[PET-OMat-S (machine-learned potential)] Nb: elastic constant C11 = 219.5 GPa, elastic constant C12 = 144.8 GPa, elastic constant C44 = -7.58 GPa; vs experiment: C11 = 250.3 GPa (single crystal, 77 K, ultrasonic pulse-echo), C12 = 138.7 GPa (single crystal, 300 K), C44 = 28.69 GPa (298 K, ultrasonic pulse superposition)